Calculated properties

At the PET-OMAD-S (machine-learned potential) level, TaWN2 (space group P3m1) shows a volume of 12.2 Å3/atom.
According to GFN1-xTB (tight binding), boron arsenide (space group No. 194) (at 3 GPa) has a volume of 15.7 Å3/atom. Measurements on BAs (F-43m) at ambient pressure find a volume of 13.63 Å³/atom (diffraction).
At the PBE+D3(BJ) level, Zr2Se3Te (space group No. 8) ((100) biaxial strain, ε = -0.5%) shows a volume of 25.3 Å3/atom.
According to LDA, rocksalt lithium iodide ((001) biaxial strain, ε = -3%) has a volume of 23.4 Å3/atom. When unstrained LiI (Fm-3m) is measured, the volume is 27.00 Å³/atom (diffraction).
According to PET-OMAD-S (machine-learned potential), YCd4SbO4 (space group P4/mmm) (at 7.5 GPa) has a volume of 16.3 Å3/atom.
According to PBEsol, ThCr2Si2-type BaPd2As2 ((001) biaxial strain, ε = +1.2%) has a volume of 20.9 Å3/atom.
At the MACE-MPA-0 (machine-learned potential) level, PbSi5 (space group P3m1) (-1.2% uniaxial strain along [0001]) shows a volume of 23.4 Å3/atom.
According to r2SCAN, Hg2SnF6 (space group P-31m) has a volume of 16.6 Å3/atom.
According to MACE-MPA-0 (machine-learned potential), Co2PtNiAl4 (space group No. 123) has a volume of 12.4 Å3/atom.
At the PBEsol level, Y2NP (space group No. 166) shows a volume of 17.8 Å3/atom.
According to GFN1-xTB (tight binding), Ga2AlAs3 (space group No. 44) has a volume of 23.2 Å3/atom.
At the PET-OMAD-S (machine-learned potential) level, TaVN2 (space group No. 25) shows a volume of 9.6 Å3/atom.
According to PBEsol, Pd7AuIn4 (space group No. 187) (at 8 GPa) has a volume of 15.8 Å3/atom.
At the PBE level, α-CsPbI3 (space group Pm-3m) shows a volume of 52.8 Å3/atom. Experiment gives CsPbI3 (Pnma) a volume of 47.46 Å³/atom (295 K, diffraction).
According to PET-OMat-S (machine-learned potential), CaTiCd4Sb4 (space group No. 10) (-2.4% uniaxial deformation along [010]) has a volume of 27.5 Å3/atom.
At the r2SCAN level, ZrTi2N3 (space group No. 71) ((001) biaxial strain, ε = -2%) shows a volume of 10.2 Å3/atom.
According to PET-OMat-S (machine-learned potential), In2GaAl2P5 (space group R3m) has a volume of 23.0 Å3/atom.
At the PBE level, In2Ga2PSb3 (space group No. 38) ((001) biaxial strain, ε = +1.6%) shows a volume of 31.5 Å3/atom.
At the PBEsol level, La2AuAgAl6 (space group No. 99) shows a volume of 20.6 Å3/atom.
At the PBE+D3(BJ) level, Pt2S2SeTe (space group No. 8) (-3% uniaxial deformation along [010]) shows a volume of 19.6 Å3/atom.
At the PBEsol level, TiWO5 (space group No. 26) shows a volume of 16.0 Å3/atom.
At the LDA level, BiLiOS (space group No. 129) shows a volume of 15.6 Å3/atom.
According to rev-vdW-DF2, GeBi4Te7 (space group No. 164) has a volume of 33.4 Å3/atom.
According to PET-OMat-S (machine-learned potential), LaRh3B (space group No. 221) (at 4 GPa) has a volume of 15.3 Å3/atom. When LaRh3B (Pm-3m) at ambient pressure is measured, the volume is 15.42 Å³/atom (diffraction).
At the SevenNet-0+D3(BJ) (machine-learned potential) level, WSSe (space group No. 156) ((0001) biaxial strain, ε = +1.6%) shows a volume of 19.2 Å3/atom.
At the MEAM (force field) level, wurtzite aluminum nitride (space group No. 186) (+1% uniaxial deformation along [11-20]) shows a volume of 10.5 Å3/atom. Experiment gives unstrained AlN (P63mc) a volume of 10.43 Å³/atom (diffraction).
At the PBE level, V3Ni5B2 (space group No. 127) shows a volume of 10.5 Å3/atom.
At the PBEsol level, Pb3Se2Te (space group No. 15) shows a volume of 29.9 Å3/atom.
At the PBEsol level, Al3As2Sb (space group No. 156) shows a volume of 25.0 Å3/atom.
At the r2SCAN+D3(BJ) level, In2AlAsSb2 (space group No. 156) shows a volume of 30.4 Å3/atom.
At the MACE-MPA-0 (machine-learned potential) level, Sr3CuFe2O6 (space group No. 123) (+1.5% uniaxial deformation along [100]) shows a volume of 14.3 Å3/atom.
At the r2SCAN+rVV10 level, strontium zinc niobate (space group No. 164) shows a volume of 12.8 Å3/atom.